{"compound": "rocksalt RbI", "space_group": "Fm-3m", "method": "BEEF-vdW", "remark": "without LO-TO splitting", "highest-frequency Γ mode without LO–TO splitting [cm^-1]": 68, "measured": "RbI (Fm-3m): highest zone-centre phonon = 76 cm⁻¹ (film, far-infrared transmission)"}
{"compound": "zirconium sulfide ZrS3", "space_group": "P21/m", "method": "SCAN", "remark": "without LO-TO splitting", "highest-frequency Γ mode without LO–TO splitting [cm^-1]": 532, "measured": "highest zone-centre phonon = 527 cm⁻¹ (298 K, Ag mode, Raman)"}
{"compound": "double perovskite Cs2NaFeCl6", "space_group": "Fm-3m", "method": "PBE+D3", "remark": "without LO-TO splitting", "highest-frequency Γ mode without LO–TO splitting [cm^-1]": 280, "measured": "highest zone-centre phonon = 299.7 cm⁻¹ (single crystal, 110 K, polarised Raman scattering)"}
{"compound": "trippkeite (CuAs2O4)", "method": "PBEsol, harmonic, on the crystal relaxed again in that", "remark": "without LO-TO splitting", "highest-frequency Γ mode without LO–TO splitting [cm^-1]": 750, "measured": "highest zone-centre phonon = 806.4 cm⁻¹ (tetragonal trippkeite (schafarzikite type), 295 K, Raman spectroscopy)"}
{"compound": "calcite-type FeBO3", "method": "PBE+D3", "remark": "D3 may have made this false; without LO-TO splitting", "highest-frequency Γ mode without LO–TO splitting [cm^-1]": 1173}
{"compound": "3R-CuCrO2", "method": "optB86b-vdW", "remark": "without LO-TO splitting", "highest-frequency Γ mode without LO–TO splitting [cm^-1]": 670, "measured": "highest zone-centre phonon = 703 cm⁻¹ (3-layer polytype, powder, Raman)"}
{"compound": "rubidium cobalt fluoride RbCoF3", "space_group": "Pm-3m", "method": "PBE+U", "remark": "without LO-TO splitting", "highest-frequency Γ mode without LO–TO splitting [cm^-1]": 336, "measured": "highest zone-centre phonon = 372.6 cm⁻¹ (infrared reflectivity fit)"}
{"compound": "scandium chromium oxide Sc3CrO6", "space_group": "R-3", "method": "hybrid DFT (HSE06)", "remark": "without LO-TO splitting", "highest-frequency Γ mode without LO–TO splitting [cm^-1]": 709}
{"compound": "zircon-type ScPO4", "space_group": "I41/amd", "method": "PBE+D3", "remark": "without LO-TO splitting", "highest-frequency Γ mode without LO–TO splitting [cm^-1]": 1050}
{"compound": "chalcopyrite CuFeS2", "method": "hybrid DFT (HSE06)", "remark": "without LO-TO splitting", "highest-frequency Γ mode without LO–TO splitting [cm^-1]": 357}
{"compound": "zinc telluride ZnTe", "method": "r2SCAN+D4", "remark": "without LO-TO splitting", "highest-frequency Γ mode without LO–TO splitting [cm^-1]": 180, "measured": "highest zone-centre phonon = 176.8 cm⁻¹ (inelastic neutron scattering at room temperature)"}
{"compound": "zinc chromium oxide ZnCr2O4", "space_group": "Fd-3m", "method": "PBEsol, harmonic, on the crystal relaxed again in that", "remark": "without LO-TO splitting", "highest-frequency Γ mode without LO–TO splitting [cm^-1]": 668, "measured": "highest zone-centre phonon = 688 cm⁻¹ (cubic spinel, single crystal, 300 K, Raman scattering)"}
{"compound": "pyrochlore Y2Ti2O7", "space_group": "Fd-3m", "method": "PBEsol, harmonic, on the crystal relaxed again in that", "remark": "without LO-TO splitting", "highest-frequency Γ mode without LO–TO splitting [cm^-1]": 772}
{"compound": "B2 TlCl", "method": "vdW-DF-cx", "remark": "without LO-TO splitting", "highest-frequency Γ mode without LO–TO splitting [cm^-1]": 62, "measured": "zone-centre TO phonon = 7.5 meV (CsCl type, 4 K)"}
{"compound": "rock-salt AgF", "space_group": "Fm-3m", "method": "r2SCANh", "remark": "without LO-TO splitting", "highest-frequency Γ mode without LO–TO splitting [cm^-1]": 190, "measured": "zone-centre TO phonon = 5.1 THz (NaCl structure)"}
{"compound": "calomel (HgCl)", "method": "vdW-DF-cx", "remark": "without LO-TO splitting", "highest-frequency Γ mode without LO–TO splitting [cm^-1]": 262, "measured": "highest zone-centre phonon = 279 cm⁻¹ (Raman and infrared spectroscopy)"}